* LaLiMg$_{2}$ [No. 216]: a learned potential, at 300 K with vibrations, on a structure that the potential relaxed and DFT didn't vibrationally corrected equilibrium volume at 300 K (machine learning interatomic potential) 25.75 Å³ per atom
* La4PdGa6Al6 [Im-3m]: a learned potential, at 300 K with vibrations, on a structure that the potential relaxed and DFT didn't vibrationally corrected equilibrium volume at 300 K (machine learning interatomic potential) 20.75 Å³ per atom
* InS$_{4}$Sc$_{2}$ [No. 12]: a learned potential, at 300 K with vibrations, on a structure that the potential relaxed and DFT didn't vibrationally corrected equilibrium volume at 300 K (machine learning interatomic potential) 22.83 Å³ per atom
* Cu$_{4}$Hg$_{2}$Sn [No. 63]: a learned potential, at 300 K with vibrations, on a structure that the potential relaxed and DFT didn't vibrationally corrected equilibrium volume at 300 K (machine learning interatomic potential) 17.06 Å³ per atom
* Cs$_{2}$F$_{6}$PbZn [No. 225]: a learned potential, at 300 K with vibrations, on a structure that the potential relaxed and DFT didn't vibrationally corrected equilibrium volume at 300 K (machine learning interatomic potential) 18.09 Å³ per atom
* Be$_{3}$O$_{5}$Si [No. 4]: a learned potential, at 300 K with vibrations, on a structure that the potential relaxed and DFT didn't vibrationally corrected equilibrium volume at 300 K (machine learning interatomic potential) 8.26 Å³ per atom
* Bi$_{3}$Cr$_{4}$O$_{12}$Y [No. 6]: a learned potential, at 300 K with vibrations, on a structure that the potential relaxed and DFT didn't vibrationally corrected equilibrium volume at 300 K (machine learning interatomic potential) 11.45 Å³ per atom
* NiS2 [Fd-3m]: a learned potential, at 300 K with vibrations, on a structure that the potential relaxed and DFT didn't vibrationally corrected equilibrium volume at 300 K (machine learning interatomic potential) 16.90 Å³ per atom; vs observed: NiS2 (Pa-3): volume = 15.32 Å³/atom (295 K, diffraction)
* TaBO4 [I41/amd]: a learned potential, at 300 K with vibrations, on a structure that the potential relaxed and DFT didn't vibrationally corrected equilibrium volume at 300 K (machine learning interatomic potential) 8.83 Å³ per atom; vs observed: volume = 8.82 Å³/atom (diffraction)
* NiMn5N5 [P4/mmm]: a learned potential, at 300 K with vibrations, on a structure that the potential relaxed and DFT didn't vibrationally corrected equilibrium volume at 300 K (machine learning interatomic potential) 9.57 Å³ per atom
* B$_{8}$CaHf$_{3}$ [No. 191]: a learned potential, at 300 K with vibrations, on a structure that the potential relaxed and DFT didn't vibrationally corrected equilibrium volume at 300 K (machine learning interatomic potential) 10.50 Å³ per atom
* Ga$_{3}$S$_{6}$Sc [No. 163]: a learned potential, at 300 K with vibrations, on a structure that the potential relaxed and DFT didn't vibrationally corrected equilibrium volume at 300 K (machine learning interatomic potential) 28.28 Å³ per atom
* Ca9Sn3Si4O16I8 [P1]: a learned potential, at 300 K with vibrations, on a structure that the potential relaxed and DFT didn't vibrationally corrected equilibrium volume at 300 K (machine learning interatomic potential) 21.55 Å³ per atom